With MACE-MPA-0+D3(BJ) (machine-learned potential), we obtain for rhombohedral ordered Sr0.5Ca0.5O [R-3m] (1 + 1 superlattice) an enthalpy of formation of -3.09 eV/atom. With DFT (PBEsol), we obtain for Co2AgSn [P4/mmm] a magnetization M of 0.30 μB/atom. Calculations on tetragonal TaVIr2 [P4/mmm] (2 + 2 superlattice) with r2SCAN meta-GGA yield a mass per unit volume of 17.30 g/cm^3, a mean nearest-neighbor separation of 2.693 Å, a cell length a of 2.817 Å, a lattice constant c of 14.91 Å, an average distance from V to its 12 nearest neighbors of 2.703 Å and an average distance from Ta to its 12 nearest neighbors of 2.813 Å. With DFT (PBEsol), we obtain for orthorhombic MnCu [Pmmm] (1 + 1 superlattice) a magnetization M of 0.36 μB/atom. Calculations on trigonal ordered Ba0.5Sr0.5AuAs [P-3m1] (1 + 1 superlattice) with PBEsol+D3 yield a calculated energy gap of 0.00 eV. Calculations on LaRh2Si2O [I4/mmm] with r2SCAN meta-GGA yield an electronic DOS in a window of about ±0.4 eV centered on the Fermi energy of 0.387 states/eV per atom. With DFT (PBEsol), we obtain for cubic Laves phase ZrMn2 an electronic DOS in a window of about ±0.4 eV centered on the Fermi energy of 1.236 states/eV per atom, a spin polarisation near the Fermi level of 25.80 %, a largest local spin magnetic moment μ_spin of 0.797 μB, a spin-orbit-induced magnetic anisotropy energy (positive for an easy axis) of 0.000 meV/atom, a MAE per unit volume (positive for easy-axis anisotropy) of 0.000 MJ/m³ and an atomic orbital magnetic moment (most magnetic element) of -0.008 μB. Calculations on monoclinic Ir2GaGe [P21/c] (2 + 2 superlattice) with DFT (PBEsol) yield an atomic volume of 14.8 Å³ per atom. Calculations on tetragonal ScZrN2 [P4/mmm] with r²SCAN-L yield an electronic DOS in a window of about ±0.4 eV centered on the Fermi energy of 0.232 states/eV per atom. With r2SCAN meta-GGA, we obtain for trigonal CrMoCN [P-3m1] an electronic DOS in a window of about ±0.4 eV centered on the Fermi energy of 0.399 states/eV per atom. Calculations on KNaIn2As2 [P21/m] (2 + 2 superlattice) with MS0 yield a calculated energy gap of 0.59 eV. Calculations on tetragonal CaLaTeSe [P4/mmm] (1 + 1 superlattice) with MVS yield an electronic DOS in a window of about ±0.4 eV centered on the Fermi energy of 0.377 states/eV per atom. Calculations on cubic AuZn2 [Fm-3m] with DFT (PBEsol) yield an electronic DOS in a window of about ±0.4 eV centered on the Fermi energy of 0.355 states/eV per atom. Calculations on a 2D slab of ordered GaTe0.5Se0.5 (two layers, parallel, Se over a hollow) with r²SCAN+D3(BJ) yield an adhesion energy between the two layers of 0.247 J/m². With AM05, we obtain for MnCu4ZnIn2 [P4/mmm] a magnetization M of 0.43 μB/atom. Calculations on Au [Im-3m] with HSE06 hybrid DFT yield an atomic volume of 17.6 Å³ per atom. In experiments on Au (Fm-3m), the volume is 16.96 Å³/atom (diffraction).